{"formula": "K2CaP2O6", "sg": "C2/m", "xc": "r²SCAN", "theoretical electronic band gap [eV]": 5.70}
{"formula": "CaPtGe2", "sg": "Immm", "xc": "r²SCAN", "theoretical electronic band gap [eV]": 0.00}
{"formula": "Al5O9B", "sg": "Cmc21", "xc": "r2SCAN+rVV10", "theoretical electronic band gap [eV]": 5.48}
{"formula": "P2Cl4", "sg": "P21/c", "xc": "evGW0", "theoretical electronic band gap [eV]": 4.24}
{"formula": "SiClF3", "sg": "Cmc21", "xc": "r2SCAN+rVV10", "theoretical electronic band gap [eV]": 7.08}
{"formula": "SbSe2", "sg": "C2/m", "xc": "HSE", "theoretical electronic band gap [eV]": 1.30}
{"formula": "3R-GaAgO2", "xc": "HSE", "theoretical electronic band gap [eV]": 2.05, "experimental value": "band gap = 2.4 eV (α)"}
{"formula": "Au2GeSeS2", "sg": "Cmc21", "xc": "HSE", "theoretical electronic band gap [eV]": 1.76}
{"formula": "half-Heusler LiMgP", "sg": "F-43m", "xc": "HSE", "theoretical electronic band gap [eV]": 2.50, "experimental value": "band gap = 2.43 eV (optical)"}
{"formula": "CsTa(PO4)2", "sg": "P-3m1", "xc": "G0W0 with spin-orbit coupling", "theoretical electronic band gap [eV]": 6.23}
{"formula": "magnesium ruthenium oxide Mg3RuO6", "sg": "R-3", "xc": "r²SCAN", "theoretical electronic band gap [eV]": 0.00}
{"formula": "gadolinium gallium oxide Gd3GaO6", "sg": "Cmc21", "xc": "HSE", "theoretical electronic band gap [eV]": 5.26}
{"formula": "In3AlP4", "sg": "I-42m", "xc": "HSE", "theoretical electronic band gap [eV]": 1.99, "experimental value": "In3AlP4 (alloy, P63mc): band gap = 2.05 eV (nanostructure, 300 K, cathodoluminescence)"}
{"formula": "yttrium molybdenum boride YMoB4", "sg": "Pbam", "xc": "HSE", "theoretical electronic band gap [eV]": 0.52, "experimental value": "band gap = 0.28 eV (resistivity vs temperature)"}
{"formula": "lithium tantalum oxide Li5TaO5", "sg": "C2/m", "xc": "HSE", "theoretical electronic band gap [eV]": 5.40}
{"formula": "antifluorite Mg2Si", "xc": "r²SCAN", "theoretical electronic band gap [eV]": 0.44, "experimental value": "band gap = 0.77 eV (antifluorite, 0 K)"}
{"formula": "MgAg2GeS4", "sg": "Pmn21", "xc": "HSE", "theoretical electronic band gap [eV]": 2.24}
{"formula": "sodium gallium telluride NaGaTe2", "sg": "I4/mcm", "xc": "r2SCAN+rVV10", "theoretical electronic band gap [eV]": 0.48}
{"formula": "zinc manganese sulfide ZnMnS2", "sg": "P3m1", "xc": "HSE", "theoretical electronic band gap [eV]": 3.29}
{"formula": "magnesium nickel oxide MgNi4O8", "sg": "R-3m", "xc": "r2SCANh", "theoretical electronic band gap [eV]": 1.44}
{"formula": "gadolinium manganese oxide Gd3MnO7", "sg": "Cmcm", "xc": "r²SCAN", "theoretical electronic band gap [eV]": 0.00}
{"formula": "calcium silver telluride CaAg2Te2", "sg": "P-3m1", "xc": "r²SCAN", "theoretical electronic band gap [eV]": 1.46}
{"formula": "LiBiCl4", "sg": "Cmmm", "xc": "HSE", "theoretical electronic band gap [eV]": 3.34}
{"formula": "lithium calcium arsenide LiCaAs", "sg": "Pnma", "xc": "HSE", "theoretical electronic band gap [eV]": 1.86}